First-principles data

Experiment gives NbN (Fm-3m) a volume of 10.47 Å³/atom (diffraction). Calculations on δ-niobium(III) nitride with r2SCAN yield a cell volume per atom of 11 Å³/atom.
Calculations on BiSb<sub>3</sub>Se<sub>6</sub> (space group R3m) (-4.5% (0001) biaxial strain) with LDA yield a cell volume per atom of 25 Å³/atom.
Calculations on TiSiC<sub>2</sub> (space group P3m1) with PET-OMat-S+D3(BJ) (machine-learned potential) yield a C44 of 22.66 GPa and a polycrystalline Poisson's ratio ν (Hill average) of 0.349.
Calculations on In2AlBi3 (space group P3m1) with PBEsol yield a ΔH<sub>f</sub> of 0.1 eV/atom.
Measurements on Ba2ZrTiO6 (alloy, Pm-3m) at ambient pressure find a band gap of 3.3 eV (diffuse reflectance). Calculations on Ba2ZrTiO6 (space group P4/mmm) (at 12 GPa) with HSE03 yield a calculated E<sub>g</sub> of 3.7 eV.
With rev-vdW-DF2, we obtain for BiSbS<sub>3</sub> (space group P3m1) a cell volume per atom of 26 Å³/atom.
With PET-MAD-S 1.6 (machine-learned potential), we obtain for KNa<sub>2</sub>SbI<sub>6</sub> (space group P4/m) (remark: doubtful: the cell is unstable against strain in DFT) a C11 of 16.29 GPa, a C12 of 12.89 GPa, a C13 of 4.27 GPa, a C33 of 45.33 GPa and a C44 of -14.48 GPa.
Calculations on Sb<sub>2</sub>Se<sub>2</sub>Te (space group R-3m) with PBE+D3 (remark: doubtful: the gap is so narrow that the bands may be crossed or inverted) yield a calculated E<sub>g</sub> of 0.1 eV.
With PBE, we obtain for a sheet of BiSbSe3 (remark: doubtful) an E<sub>vac</sub> − E<sub>CBM</sub> of 5.1 eV.
With PBE, we obtain for Cl6 Cs2 Ir1 (space group Fm-3m) an average DOS within approximately ±0.2 eV of the Fermi level of 0.780 states/eV per atom, a spin polarisation in the vicinity of the Fermi level of -93.39 % and a maximum site-projected spin moment of 0.611 μB.
Calculations on GaAl<sub>2</sub>B<sub>3</sub>N<sub>6</sub> (space group Amm2) (under 4 GPa) with PBE+D3(BJ) yield an a of 5.757 Å, a lattice constant b of 2.885 Å, a lattice constant c of 14.97 Å, a D<sub>calc</sub> of 3.207 g/cm^3, an average nearest-neighbour interatomic distance of 1.660 Å and a minimum distance from B to its nearest neighbors of 1.662 Å.
With MACE-MPA-0 (machine-learned potential), we obtain for GaAlO3 (space group R3m) (+0.8% biaxial strain in the (11-20) plane) a strain energy of 1.230 meV/atom and a direction-averaged in-plane stress σ<sub>ip</sub> (positive for tension) of 2.502 GPa.
Calculations on a two-dimensional (2D) nanosheet of Sn<sub>2</sub>CO<sub>2</sub> (+3% in-plane biaxial strain) with PBE yield an ionisation energy of 7.0 eV.
Calculations on TlInSSe (space group P4/mmm) (under 2 GPa) with PBEsol yield a cell volume per atom of 24 Å³/atom.
Calculations on Ni<sub>2</sub>H (space group R-3m) (+0.5% strain applied along the [0001] axis) with PBE yield a cell volume per atom of 8 Å³/atom.
With PBEsol, we obtain for a two-dimensional (2D) nanosheet of GeI<sub>2</sub> (germanium(II) iodide) an ionisation energy of 5.8 eV.
Calculations on GeSi<sub>2</sub>O<sub>6</sub> (space group C2) with PET-OMat-S (machine-learned potential) yield a cell volume per atom of 14 Å³/atom.
Calculations on Zr<sub>3</sub>CN<sub>2</sub> (space group P-3m1) with LDA yield a calculated E<sub>g</sub> of 0.0 eV.
Calculations on hexagonal close-packed palladium (shear strain of +4.5% between the [1-100] and [0001] directions) with PBEsol yield a softest optical mode frequency at q = 0 (negative if unstable) of 66.43 cm⁻¹.
With r2SCAN, we obtain for Cu<sub>3</sub>N (tricopper nitride) (space group Pm-3m) (-3.6% strain applied along the [001] axis) a strain energy of 16.18 meV/atom and a uniaxial stress (tension positive) of -10.85 GPa.
With PET-OMat-S (machine-learned potential), we obtain for In<sub>2</sub>AlAs<sub>2</sub>Sb (space group Imm2) (+2.4% (010) biaxial strain, out-of-plane dimension fixed) a strain energy of 11.85 meV/atom and a direction-averaged in-plane stress σ<sub>ip</sub> (positive for tension) of 2.521 GPa.
With PBEsol, we obtain for α-Sr<sub>2</sub>VO<sub>4</sub> (space group I4/mmm) (+1.5% (110) biaxial strain) an average DOS within approximately ±0.2 eV of the Fermi level of 0.322 states/eV per atom, a spin polarisation in the vicinity of the Fermi level of 82.68 %, a maximum site-projected spin moment of 0.594 μB, a strain energy of 4.778 meV/atom and a direction-averaged in-plane stress σ<sub>ip</sub> (positive for tension) of 3.987 GPa.
As measured, unstrained Ge (4-layer polytype, P63/mmc) has a highest zone-centre phonon of 299 cm⁻¹ (powder, Raman). Calculations on hexagonal-diamond germanium (-3% (0001) biaxial strain, out-of-plane dimension fixed) with Tersoff (force field) (remark: without LO-TO splitting) yield a highest Γ-point phonon frequency of 360 cm⁻¹.
Calculations on Ga<sub>3</sub>P<sub>2</sub>As (space group Imm2) with r2SCAN yield a calculated smallest valence-to-conduction band gap at the same k-point of 1.824 eV.
With PBEsol, we obtain for HgMgS<sub>2</sub> (space group P3m1) a K<sub>0</sub> of 59 GPa.
When unstrained BaTiO3 (P4mm) is measured, the volume is 12.81 Å³/atom (298 K, diffraction). With CHGNet 0.3.0+D3(BJ) (machine-learned potential), we obtain for tetragonal perovskite barium metatitanate (+1.5% (100) biaxial strain) a cell volume per atom of 13 Å³/atom.
With PBEsol, we obtain for Mg<sub>2</sub>C (magnesium methanide) (space group Fm-3m) a polycrystalline Poisson's ratio ν (Hill average) of 0.162, a speed of sound (longitudinal, polycrystalline) of 9.021 km s⁻¹, a v<sub>t</sub> (polycrystal) of 5.732 km s⁻¹ and a Debye temperature from elastic constants of 792.5 K.
Calculations on SnSi<sub>5</sub>C<sub>4</sub>Ge<sub>2</sub> (space group P3m1) with PBE yield an a of 3.397 Å, a lattice constant c of 17.48 Å, a D<sub>calc</sub> of 4.303 g/cm^3, an average nearest-neighbour interatomic distance of 1.990 Å, a minimum distance from Sn to its nearest neighbors of 2.130 Å and a maximum first-shell bond length around tin of 2.130 Å.
Calculations on Li<sub>3</sub>VS<sub>4</sub> (space group P-43m) with PET-OMat-S (machine-learned potential) yield a K<sub>0</sub> of 12 GPa.
Calculations on PtPdAuIn (space group Pmm2) with PBE yield a maximum first-shell bond length around palladium of 3.033 Å.
With r2SCAN, we obtain for VWCr<sub>2</sub>N<sub>2</sub> (space group P4mm) (remark: doubtful) an average DOS within approximately ±0.2 eV of the Fermi level of 0.434 states/eV per atom.
Calculations on Sm<sub>2</sub>Mn<sub>10</sub>Ir (space group I4/mmm) with PBE yield a cell volume per atom of 16 Å³/atom.